How well do first-principles methods describe C7H8ClCuN3O2 (P-1)?

Volume. Calculations give 9.56 Å³/atom with r²SCAN+rVV10. In the lab it is 10.04 Å³/atom (193 K, diffraction).